Task: estimate the r2SCANh result for chalcopyrite LiGaTe2 (lattice parameters and atomic positions from r2SCAN+rVV10).
Answer: calculated least direct gap 2.76 eV
As measured, it has a band gap of 2.41 eV.

Q: What does HISS give for tetragonal K3NaSn3Se8 in P4/nbm, No. 125 (lattice parameters and atomic positions from r2SCAN+rVV10)?
A: The calculated least direct gap is 2.77 eV.

Task: estimate the HISS result for trigonal BiTeI in P3m1, No. 156 (lattice parameters and atomic positions from r2SCAN+rVV10).
Answer: calculated least direct gap 1.88 eV
Measurements on BiTeI (P-3m1) find a band gap of 0.38 eV.

Task: estimate the DD-r2SCANH with spin-orbit coupling result for scheelite-type PbWO4 in I41/a, No. 88 (single point on the r2SCAN geometry).
Answer: calculated least direct gap 5.04 eV
Experiment gives it a band gap of 3.9 eV (scheelite).

Task: estimate the r2SCAN+D4 result for trigonal RbAg2SbS4 in P3221, No. 154.
Answer: calculated least direct gap 1.18 eV

Q: What does B3LYP give for orthorhombic CsErZnSe3 in Cmcm, No. 63 (lattice parameters and atomic positions from r2SCAN+rVV10) (remark: 4f levels left out)?
A: The calculated least direct gap is 3.50 eV.
In the lab, it shows an optical gap of 2.56 eV (for the face normal to the 10.9 Å axis, at an unstated temperature, by optical absorption, on a single crystal).

Task: estimate the B3LYP result for Na2In2GeSe6 in Cc.
Answer: calculated least direct gap 2.62 eV
As measured, it has a band gap of 2.47 eV (powder, UV-vis-NIR diffuse reflectance).

Task: estimate the r2SCAN+rVV10, corrected for spin-orbit coupling result for ordoñezite (ZnSb2O6).
Answer: calculated least direct gap 1.73 eV
As measured, ZnSb2O6 (P42/mnm) has a band gap of 3.35 eV (powder, UV-vis diffuse reflectance).

Q: What does evGW0 give for monoclinic Na2CdGe2S6 in Cc, No. 9 (single point on the r2SCAN geometry)?
A: The calculated least direct gap is 4.31 eV.

Task: estimate the HSE06+D3 result for cotunnite (PbCl2) in Pnma.
Answer: calculated least direct gap 4.98 eV
When it is measured, the band gap is 4.86 eV (probably a direct gap, at an unstated temperature, from optical spectra, on microcrystals embedded in NaCl).

Q: What does G₀W₀@PBE give for monoclinic AsSeI in P21/c, No. 14 (lattice parameters and atomic positions from r2SCAN+rVV10)?
A: The calculated least direct gap is 2.12 eV.

Task: estimate the HSEsol result for orthorhombic Dy4GaSbS9 in Aea2, No. 41 (remark: 4f levels left out).
Answer: calculated least direct gap 3.09 eV
Experiment gives it a band gap of 2.58 eV (orthorhombic).